Simulation summary

## Np2NSb (space group R-3m), (11-20) surface, 6.7 Å film
PBEsol results
surface energy: 1.25 J/m2

## Ag2HfCl6 (space group P-31m)
LDA results
remark: doubtful: it includes the strain energy of another functional's geometry
formation energy: -1.32 eV/atom

## (100) PtLaGe3 surface (space group I4mm), film thickness 4.5 Å
TM results
density of states within about 0.2 eV of the Fermi level: 0.451 states/eV per atom

## Ti5Ge3O (space group P63/mcm), V_O^0 defect, 36-atom simulation cell
PBEsol+DMFT results
largest lasting moment of a d shell in the paramagnet: 0.173 μB
largest instantaneous moment of a d shell: 1.649 μB

## Li4SrBi2 (space group R-3m), (11-20) surface, 9.5 Å film
PBEsol results
surface energy: 0.63 J/m2

## (100) ordered In0.8Ga0.2As surface (space group I-4), film thickness 4.7 Å
HSE06 results
calculated band gap: 0.00 eV
experiment: In0.8Ga0.2As (alloy, zinc blende, F-43m): band gap 0.55 eV (film, 77 K, photoluminescence)

## LuAuAl (space group P31m), Y substituting for Lu, 1 in 9
BEEF-vdW results
remark: doubtful: it includes the strain energy of another functional's geometry
substitution energy: -0.17 eV

## (001) TaNO surface (space group C2/m), film thickness 12.8 Å
PBE0@PBE results
electron affinity: 3.54 eV